VS2 [Cmce], sheet, 3 layers by mBEEF -> maximum local spin moment 1.120 μB
MgGeNb2O8 [Cm, No. 8], titanium atom occupying a niobium lattice site (Ti_{Nb}) (site 2 of 2), 1 in every 8 substituted by r2SCAN (remark: doubtful) -> maximum local spin moment 0.105 μB
NaFeGe2O6 [C2/c, No. 15], (001)-oriented surface, 10.5 Å thick by HSE06 (remark: not the ground state) -> maximum local spin moment 4.098 μB
La2NiGaO6 [C2/m, No. 12] by PBEsol -> maximum local spin moment 0.757 μB
MgMn2SnO6 [R3, No. 146] by r²SCAN+rVV10 -> maximum local spin moment 4.091 μB
Ba2UMnO6 [Fm-3m, No. 225] by PBEsol -> maximum local spin moment 3.724 μB
Sr3CoZnO6 [R-3c, No. 167] by r2SCAN -> maximum local spin moment 0.747 μB
NaTl2CrCl6 [P-3m1, No. 164], (10-10)-oriented surface, 11.9 Å thick by r²SCAN+rVV10 -> maximum local spin moment 2.804 μB
FeF2 [Pbcn] by PBEsol (remark: not the ground state) -> maximum local spin moment 3.546 μB; vs expt.: FeF2 (rutile, P42/mnm): ordered moment = 3.93 μB (single crystal, for Fe, high-energy nonresonant magnetic x-ray diffraction)
NbVI6 [P-31m, No. 162] by r²SCAN+D3(BJ) -> maximum local spin moment 2.571 μB
thallium manganese chloride [Pnma, No. 62], (001)-oriented surface, 21.7 Å thick by r²SCAN+rVV10 -> maximum local spin moment 4.523 μB
molybdenum dioxide [Fm-3m, No. 225] by HSE06 -> maximum local spin moment 1.459 μB
Ir4CoAl5 [P4/mmm, No. 123], (110)-oriented surface, 8.4 Å thick by HSE06 (remark: doubtful) -> maximum local spin moment 1.492 μB
KMoPO5Cl [P4/nmm, No. 129], (100)-oriented surface, 9.7 Å thick by r²SCAN+rVV10 -> maximum local spin moment 0.491 μB
In6WO12 [R-3, No. 148], nitrogen atom occupying an oxygen lattice site (N_{O}) (4-fold site), doped with 8.33% nitrogen by r2SCAN (remark: doubtful) -> maximum local spin moment 0.578 μB
YFeF6 [Fm-3m, No. 225] by r²SCAN+rVV10 -> maximum local spin moment 4.205 μB